First-principles data

Calculations on rhombohedral C6H18Cr2N12 [R-3, No. 148] (-0.8% uniaxial deformation along [1-100]) with r²SCAN+rVV10 (remark: doubtful) yield an average electron effective mass of 3.90 m_e. With PET-MAD-S 1.6 (machine-learned potential), we obtain for cubic In3S4 [Fd-3m, No. 227] (+1% uniaxial deformation along [001]) an average volume per atom of 24 Å3/atom. Experimentally, unstrained In3S4 (Fd-3m) has a volume of 22.02 Å³/atom (diffraction). With MACE-MPA-0 (machine-learned potential), we obtain for Ag3PTe4 [P-43m] a heat of formation of 0.0 eV per atom. Calculations on stibnite-type Bi2S3 with DFT (LDA) yield a hole conductivity effective mass (directional harmonic mean) of 1.717 m_e. With WC, we obtain for tetragonal BiSSc [P4/nmm, No. 129] a calculated band-gap energy of 0.0 eV. Calculations on TaSn2 [P6222] with DFT (PBEsol) yield a heat of formation of 0.0 eV per atom. Calculations on ErScP2O8 [I-4m2] with DFT (PBEsol) yield an a of 6.747 Å, a lattice constant c of 5.876 Å, a density of 4.992 g cm⁻³ and a ⟨dNN⟩ of 1.661 Å. With DFT (PBEsol), we obtain for tetragonal AuPd2V [P4/mmm, No. 123] a heat of formation of -0.2 eV per atom.